Task: estimate the r2SCAN+rVV10 result for Mg$_{2}$CdZn$_{2}$Se$_{5}$ (space group Imm2).
Answer: calculated band gap 1.93 eV

Q: What does HSEsol give for Ca$_{4}$ZnSe$_{5}$ (space group R3m)?
A: The calculated band gap is 2.42 eV.

Task: estimate the HSE06 result for CsSbO$_{3}$ (space group R$\bar{3}$).
Answer: calculated band gap 4.39 eV

Q: What does DD-r2SCANH with spin-orbit coupling give for Mg2ZnAs2 (space group P3m1)?
A: The calculated band gap is 1.29 eV.

Task: estimate the DD-RSH-CAM with spin-orbit coupling result for TiGeO$_{4}$ (space group Cmmm).
Answer: calculated band gap 3.89 eV

Q: What does r2SCAN+rVV10 give for Ba3(AsO4)2 (space group R-3m)?
A: The calculated band gap is 5.20 eV.

Q: What does HSE06 give for Nd$_{6}$NpO$_{12}$ (space group R$\bar{3}$) (remark: 4f levels left out)?
A: The calculated band gap is 3.69 eV.

Q: What does HSE06 give for InTe$_{3}$ (space group Cmcm)?
A: The calculated band gap is 0.00 eV.

Task: estimate the HSE06 result for Na$_{2}$(O$_{2}$)Br (space group C2/c).
Answer: calculated band gap 2.62 eV

Task: estimate the r²SCAN result for LaSeI (space group R$\bar{3}$m).
Answer: calculated band gap 2.76 eV

Q: What does HSE06 give for BaMg$_{2}$S$_{3}$ (space group Immm)?
A: The calculated band gap is 2.92 eV.

Q: What does HSE06 give for CaY$_{2}$Te$_{4}$ (space group C2/m)?
A: The calculated band gap is 1.64 eV.

Task: estimate the HSE06 result for BaHgS$_{2}$ (space group Pmc2$_{1}$).
Answer: calculated band gap 1.98 eV

Task: estimate the HSE06 result for Rb2AuI4 (space group P4/mmm).
Answer: calculated band gap 0.87 eV

Q: What does r²SCAN give for Ti$_{4}$AgCdC$_{2}$ (space group P$\bar{6}$m2)?
A: The calculated band gap is 0.00 eV.

Q: What does HSEsol give for chalcopyrite CuGaS$_{2}$?
A: The calculated band gap is 2.20 eV.
When it is measured, the band gap is 2.4 eV (chalcopyrite, 300 K).

Q: What does HSE06 give for RbSbB$_{2}$O$_{6}$ (space group Pmn2$_{1}$)?
A: The calculated band gap is 4.83 eV.

Task: estimate the r2SCANh result for Zr6Nb2O17 (space group C2).
Answer: calculated band gap 4.28 eV

Q: What does DD-r2SCANH give for cubic Mg$_{2}$Si?
A: The calculated band gap is 0.70 eV.
When it is measured, the band gap is 0.77 eV (antifluorite, 0 K, indirect).

Task: estimate the HSE06 result for Ag2CdSiS4 (space group Pc).
Answer: calculated band gap 2.59 eV
Measurements on Ag2CdSiS4 (Pmn21) find a band gap of 2.56 eV (powder, diffuse reflectance).

Q: What does HSE06 give for 2H-YCuO2 (space group P63/mmc)?
A: The calculated band gap is 3.95 eV.
As measured, YCuO2 (phase not stated) has an optical gap of 3.5 eV.

Q: What does HSE06 give for CaZn2O3 (space group Immm)?
A: The calculated band gap is 2.95 eV.

Q: What does HSE06 give for HgCd2O3 (space group C2/m)?
A: The calculated band gap is 1.39 eV.

Q: What does r2SCAN+rVV10 give for AgHg2GaSe2S2 (space group Cm)?
A: The calculated band gap is 0.19 eV.

Task: estimate the r²SCAN result for TiNi6Zn (space group P4/mmm).
Answer: calculated band gap 0.00 eV

Q: What does DD-RSH-CAM with spin-orbit coupling give for Pb$_{5}$ZrTi$_{4}$O$_{15}$ (space group Cmm2)?
A: The calculated band gap is 3.72 eV.

Q: What does r²SCAN give for Pr2Cu2Ge3 (space group Cmcm) (remark: 4f levels left out)?
A: The calculated band gap is 0.00 eV.

Q: What does HSE06 give for Li7TaO6 (space group R3)?
A: The calculated band gap is 6.13 eV.

Q: What does r²SCAN give for AcNi2Ge2 (space group C2/c)?
A: The calculated band gap is 0.00 eV.

Q: What does HSE06 give for ZrSe3 (space group P21/m)?
A: The calculated band gap is 1.04 eV.
Experimentally, ZrSe3 (P21/m) has an optical gap of 1.25 eV (ZrSe3 type).

Q: What does HSE06 with spin-orbit coupling give for CsAgGeF$_{6}$ (space group P312)?
A: The calculated band gap is 4.95 eV.

Task: estimate the HSE06 result for Ag$_{2}$CdGeO$_{4}$ (space group Pmn2$_{1}$).
Answer: calculated band gap 1.42 eV